DFT results

When K2TiO3 (Imm2) is calculated with DFT (r2SCAN), the computed lowest direct band-gap energy E_dir is 3.814 eV. We ran PET-OMAD-S+D3(BJ) (machine-learned potential) on triclinic Hf2TiSe3S3 (P1) (under an applied pressure of 3 GPa) and found that its average volume per atom is 19 Å³ per atom. We ran DFT (r2SCAN) on monoclinic ordered Zn0.25Cd0.75S0.5Te0.5 (Cm) and found that its lowest optical-branch frequency at the BZ center (negative for an imaginary mode) is 30.63 cm^-1. When tetragonal Ta3Cr (P4/mmm) is calculated with DFT (r2SCAN), the lowest optical-branch frequency at the BZ center (negative for an imaginary mode) is 89.71 cm^-1. We ran DFT (PBEsol) on tetragonal CaAgYZn (P4mm) and found that its B_0 is 51 GPa. When Sc2OS2 (Cmc21) is calculated with rVV10 (remark: without LO-TO splitting), the highest optical phonon frequency at Γ is 467 cm^-1. We ran PET-OMat-S (machine-learned potential) on rhombohedral La2IrTe (R-3m) and found that its C44 is 29.76 GPa, its Poisson's ratio (Voigt–Reuss–Hill average) is 0.316, its polycrystalline longitudinal elastic wave velocity v_l is 3.412 km/s, its polycrystalline transverse sound velocity is 1.770 km/s and its elastic Debye temperature θ_D is 188.7 K. We ran mBEEF on Cr3Si-type Mo3Al and found that its enthalpy of formation is -0.3 eV atom⁻¹. We ran HSEsol on tetragonal LaCo2Ge2 (I4/mmm) and found that its D(E) averaged from about 0.4 eV below to about 0.4 eV above E_F is 0.293 states/eV per atom. We ran TPSSh on tetragonal Na2LiTaS4 (P-42m) (under uniaxial strain of -2% in the [100] direction) and found that its computed lowest direct band-gap energy E_dir is 4.156 eV. We ran DFT (LDA) on Ba2PtCu (R3m) (remark: doubtful: it includes the strain energy of another functional's geometry) and found that its enthalpy of formation is -0.4 eV atom⁻¹. When CaAuZn3 (I4mm) is calculated with DFT (PBEsol), the B_0 is 71 GPa. We ran DD-r2SCANH on Ga3P2As (I-4m2) (-3% biaxial strain in the (001) plane) and found that its computed band gap is 1.8 eV. We ran hybrid DFT (HSE06) on monoclinic AgSr2LaSe4 (P2/m) and found that its average volume per atom is 29 Å³ per atom. When CuO (P42/mmc) is calculated with SCAN+rVV10, the average volume per atom is 11 Å³ per atom. When CuO (C2/c) is measured, the volume is 9.85 Å³/atom (diffraction). When monoclinic PbHg2S3 (Cc) is calculated with DFT (r2SCAN), the mass density is 7.091 g cm⁻³, the mean nearest-neighbour distance is 2.591 Å, the a-axis lattice constant is 6.878 Å, the unit-cell edge length b is 14.55 Å, the length of lattice vector c is 6.855 Å and the conventional unit cell angle β is 105.9 deg.